Simulation summary

| formula | space group | system | measured | theory | calculated E_g [eV] |
|---|---|---|---|---|---|
| C4H6N2S2Pb | Pmmn | - | - | PBEsol+D3(BJ) | 2.91 |
| OsHBr₂Cl₄ | C2/m | biaxial ε_∥ = -3%, (100) plane | - | HSE06+D3 | 1.80 |
| SnPbMg2Se2Te2 | P3m1 | -2% biaxial strain in the (0001) plane | - | HSE | 1.41 |
| Ca₂Ir₄ZnGa₃ | P-4m2 | - | - | GGA-PBEsol | 0.00 |
| Mg₂AgF₅ | Cmcm | biaxial ε_∥ = +2%, (001) plane | - | HISS+SOC | 5.26 |
| ordered Ba₀.₅Sr₀.₅GaF₅ | Imm2 | - | - | HSE | 7.42 |
| HfAg | P4/nmm | shear strain of +2.25% between the [100] and [001] directions | - | LDA | 0.00 |
| ZrPd₂In₅ | I4/mmm | - | - | r²SCAN | 0.00 |
| HfTa₂Cu₃Zn₆ | Cmm2 | - | - | HSE | 0.00 |
| Hf2InN | R3m | - | - | vdW-DF2 | 0.00 |
| Pd₃Se₄ | C2/m | -1% uniaxial deformation along [100] | - | GGA-PBEsol | 0.00 |
| B₆P | R-3m | - | band gap 3.4 eV (rhombohedral, 298 K, indirect) | r²SCAN | 2.68 |
| CsNa2TaSe4 | I-42m | on the lattice of CsNa2VSe4 | - | GGA-PBEsol | 1.97 |
| PbO₂ | I4₁/amd | biaxial ε_∥ = +1%, (100) plane | unstrained PbO2 (β, P42/mnm): optical gap 1.7 eV | HSEsol | 0.69 |
| Ta₂WVS₈ | Imm2 | P = 1 GPa | - | PBEsol+DMFT | 0.00 |
| Hf₂Nb₃WN₆ | Amm2 | - | - | HSE | 0.00 |
| Ba₄AgAuO₆ | Cmcm | - | - | GGA-PBEsol | 1.85 |
| AgGeSeF | P4/nmm | - | - | optB88-vdW | 1.01 |
| TiTa₂Cu | P4mm | - | - | HSE | 0.00 |
| Pt₄Ag₃Sn | I4/mmm | biaxial ε_∥ = -1.2%, (110) plane | - | GGA-PBEsol | 0.00 |
| WC-type MoP | - | biaxial ε_∥ = -1%, (11-20) plane | unstrained MoP (P-6m2): band gap 0 eV (a metal, no gap) | r²SCAN | 0.00 |
| W₂Co₃Al | P4/mmm | - | - | HSE | 0.00 |
| ordered W₀.₅Mo₀.₅O₃ | - | two-dimensional crystal, under an in-plane biaxial strain of +1.6% | - | HSE | 3.03 |
| AsGaCl6 | R-3 | - | - | GGA-PBEsol | 1.99 |
| ordered La₄ScSbSe₀.₅S₁.₅ | C2/m | - | - | HISS | 0.00 |
| Ca₅Cd₄Al | P4/mmm | - | - | r²SCAN | 0.00 |
| Sr₂InBi₅ | I4/mmm | initial structure: Fmmm | - | HSE03 | 0.00 |
| Y2TiFe3Ge4 | C222 | on the lattice of Y2MnFe3Ge4 | - | vdW-DF2 | 0.00 |
| LaSc4Ga5 | P4/mmm | - | - | HSE | 0.00 |
| CeCuHf₂N₄ | Cmcm | biaxial ε_∥ = +2.4%, (001) plane | - | HSE | 0.00 |
| KAgGe2H6 | Pm | - | - | Hartree-Fock | 8.53 |
| MoVSSe₃ | P3m1 | - | - | r2SCAN+rVV10 | 0.00 |